DFT results

When MgAl₂Se₄ (P3m1) is calculated with HSEsol, the computed direct gap E_g^dir is 0.52 eV, the crystallographic density D_x is 4.04 g/cm^3 and the energy above the lowest-energy combination of other phases is 39 meV per atom.

We ran an optimally tuned hybrid on Na₂C₂O₄ (P1̄) and found that its computed energy gap is 7.70 eV.

When Sm₄MnFe₃O₁₂ (P2₁/c) is calculated with hybrid DFT (HSE06), the heat of formation is -2.74 eV/atom.

When BiCl₂F (Pnma) is calculated with r2SCAN+D4, the mean atomic volume is 22.4 Å3/atom.

When PmRe₄Si₂ (Cmmm) is calculated with DFT (r2SCAN), the crystallographic density D_x is 13.25 g/cm^3, the energy above the lowest-energy combination of other phases is 19 meV per atom and the DOS at E_F is 0.67 per eV per atom.

Experiment gives CsAu (Pm-3m) a volume of 38.71 Å³/atom (diffraction). We ran DFT (r2SCAN) on CsCl-type CsAu (Pm-3m) and found that its mean atomic volume is 39.0 Å3/atom.

When Cs₂BeSiS₄ (Fddd) is calculated with DFT (PBE), the net magnetization is 0.00 Bohr magnetons per atom.

We ran DFT (r2SCAN) on K2TiS3 (Cmcm) and found that its weight loss as sulfur in the first decomposition step is 14.4 %.

We ran r2SCAN+rVV10 on Li₂C₁₂IBr (P1) and found that its mean atomic volume is 13.6 Å3/atom.

We ran r2SCANh on Ga₂O (P3̄m1) and found that its mean atomic volume is 15.7 Å3/atom.

When Pt₂C₂O₂Cl₃ (P1) (no spin) is calculated with r2SCAN+D4, the mean atomic volume is 19.5 Å3/atom.

When ordered CdTe₀.₆Se₀.₄ (R3m) is calculated with rev-vdW-DF2, the heat of formation is -0.44 eV/atom.

When YAl (Cmcm) is calculated with DFT (PBE), the heat of formation is -0.42 eV/atom.

When Pb₂TiVO₆ (Pmm2) is calculated with r2SCAN+U, the crystallographic density D_x is 7.51 g/cm^3 and the energy above the lowest-energy combination of other phases is 2 meV per atom.

When GdCdGa (P6̄2m) is calculated with DFT (r2SCAN), the mean atomic volume is 22.5 Å3/atom.

When AgCo₃CrSe₅ (P3m1) is calculated with DFT (r2SCAN), the net magnetization is 0.00 Bohr magnetons per atom.

We ran DFT (r2SCAN) on Mg(BrO₃)₂ (Fdd2) and found that its mean atomic volume is 13.6 Å3/atom.

When ThSbTe (P4/nmm) is calculated with DFT (r2SCAN), the heat of formation is -1.22 eV/atom.

When Tm₃Sc₃S₈ (R3̄m) is calculated with DFT (PBE), the heat of formation is -1.92 eV/atom.

When HgAu₂SiTe₄ (I222) is calculated with r2SCAN+rVV10, the mean atomic volume is 29.6 Å3/atom.

We ran DFT (r2SCAN) on Mn₆Au₂Sn (P4/mmm) and found that its crystallographic density D_x is 9.38 g/cm^3, its energy above the lowest-energy combination of other phases is 62 meV per atom, its crystal binding energy relative to isolated atoms is 3.46 eV/atom and its DOS at E_F is 0.37 per eV per atom.

When NaCo3F8 (P-1) is calculated with r2SCAN+U, the net magnetization is 0.33 Bohr magnetons per atom.

We ran DFT (r2SCAN) on GdCu₂ (Imma) and found that its crystallographic density D_x is 8.77 g/cm^3 and its crystal binding energy relative to isolated atoms is 4.14 eV/atom.

When Nb2V4ZnAl (R-3m) is calculated with DFT (r2SCAN), the heat of formation is -0.17 eV/atom.